Calculated properties

Calculations on FePtCo6 (P4/mmm) with EAM (force field) yield an atomic volume of 12 Å3/atom.
With HSE06@PBE, we obtain for Ga4PAs3 (Pm) (under 1 GPa pressure) a theoretical band gap of 1.5 eV. Experimentally, Ga4PAs3 (alloy, F-43m) has a band gap of 1.72 eV (film, photoluminescence).